DFT results

PET-OMAD-S (machine-learned potential) run on InAlGa3PAs4 (Cm) finished: longitudinal speed of sound in a polycrystal = 4.756 km/s, transverse speed of sound in a polycrystal = 2.655 km/s, elastic Debye temperature = 308.4 K
r2SCAN+D4 run on cubic diamond (C), [111] axis strained by +2.4%, remaining dimensions unchanged finished: energy relative to the unstrained cell = 11.91 meV/atom, uniaxial stress, positive in tension = 27.54 GPa
PET-OMAD-S (machine-learned potential) run on Cu-Pd-Zn compound Cu2PdZn4 (#139) finished: bulk modulus = 116 GPa
DFT-r2SCAN run on lithium zinc aluminum sulfide LiZn2AlS4 (#121) finished: static dielectric constant = 7.5
r2SCAN+D3(BJ) run on GaAl4P2N3 (#5) (remark: doubtful: it includes the strain energy of another functional's geometry) finished: formation energy = -0.97 eV per atom
PET-MAD-S 1.6 (machine-learned potential) run on zinc-blende Si0.5Ge0.5, biaxial ε_∥ = -1.2%, (110) plane finished: volume = 21.0 Å³ per atom
vdW-DF run on ferroelectric orthorhombic HfO2, uniaxial strain ε = -3% along [010] finished: volume = 11.5 Å³ per atom; vs experiment: unstrained HfO2 (P21/c): volume = 11.53 Å³/atom (diffraction)
MACE-MPA-0 (machine-learned potential) run on BaPbPtO3 (C2/m) finished: bulk modulus = 69 GPa
DFT-HSE06 run on V-Pd compound VPd3 (#69) finished: calculated band gap = 0.00 eV
PET-OMat-S (machine-learned potential) run on tin lead carbide SnPb5C2 (#82) finished: highest zone-centre vibration of the computed cell = 386.1 cm⁻¹
DFT-HSE06 run on Gd3NiAg2 (P4/mmm) finished: formation energy = -0.23 eV per atom
r2SCAN+D3(BJ)-ATM run on magnesium cadmium tungsten oxide MgCd2WO6 (#146) finished: mean electronic relative permittivity = 4.900, long-wavelength refractive index (mean over directions) = 2.213, birefringence (extraordinary less ordinary index) = -0.038
DFT-r2SCAN run on La2OTeS (#46) finished: density = 5.858 g/cm³, mean distance to the nearest neighbour = 2.659 Å, lattice constant a = 6.184 Å, lattice constant b = 12.23 Å, lattice constant c = 6.798 Å, mean distance from S to its 7 nearest neighbours = 3.180 Å
WC run on Ti3Mg2 (R-3m), -1.6% biaxial strain in the (0001) plane finished: density of states within about 0.2 eV of the Fermi level = 1.283 states/eV per atom, spin polarisation near the Fermi level = 2.71 %, largest spin moment on one atom = 0.719 μB
AM05 run on barium strontium zirconium oxide BaSrZr2O6 (#121) finished: highest zone-centre vibration of the computed cell = 782.9 cm⁻¹
DFT-PBEsol run on potassium lithium aluminum hydride K2LiAlH6 (#225) (remark: without LO-TO splitting) finished: highest zone-center phonon = 1476 cm⁻¹
vdW-DF-cx run on Pd-Pt-Ag-Ga compound PdPtAgGa (#139), biaxial ε_∥ = +1%, (001) plane finished: calculated band gap = 0.00 eV
r2SCAN+D3(BJ) run on 1T-HfS2 (P-3m1) finished: lattice constant a = 3.620 Å, lattice constant c = 5.864 Å, density = 6.054 g/cm³, mean distance to the nearest neighbour = 2.534 Å, shortest distance from Hf to its first shell of neighbours = 2.534 Å, longest distance from Hf to its first shell of neighbours = 2.534 Å; vs experiment: a = 3.635 Å (CdI2 type), density = 6.03 g/cm³
r2SCAN+SOC run on Li-Hf-Zn-In compound Li2HfZnIn2 (#107) finished: formation energy = -0.26 eV per atom
DFT (LDA) run on 3R-WSe2, biaxial ε_∥ = +1%, (0001) plane finished: calculated band gap = 0.85 eV; vs experiment: WSe2 (P63/mmc): band gap = 1.2 eV (n-type)
DFT-r2SCAN run on calcium magnesium telluride CaMgTe2 (#166), -3.6% biaxial strain in (0001), no Poisson relaxation finished: calculated smallest direct gap = 2.954 eV
DFT-PBEsol run on Ta-W compound Ta3W2 (#139), constrained to the Ta3Nb2 lattice finished: density of states within about 0.2 eV of the Fermi level = 0.910 states/eV per atom, Drude plasma energy (mean over directions) = 6.883 eV, Drude plasma energy (in the basal plane) = 7.294 eV, Drude plasma energy (along c) = 5.978 eV, resistivity times mean free path, ρλ (mean over directions) = 6.583 10⁻¹⁶ Ω m², resistivity times mean free path, ρλ (in the basal plane) = 5.788 10⁻¹⁶ Ω m²
DFT-HSE06 run on strontium silver oxide SrAgO2 (#123), uniaxial strain ε = +0.8% along [001] finished: lowest optical phonon at the zone centre (negative if imaginary) = 99.49 cm⁻¹
DFT-r2SCAN run on Pt-Sn compound Pt5Sn (#189) finished: density = 18.93 g/cm³, mean distance to the nearest neighbour = 2.789 Å, lattice constant a = 4.860 Å, lattice constant c = 4.693 Å, mean distance from the Sn site to its 12 nearest neighbours = 2.840 Å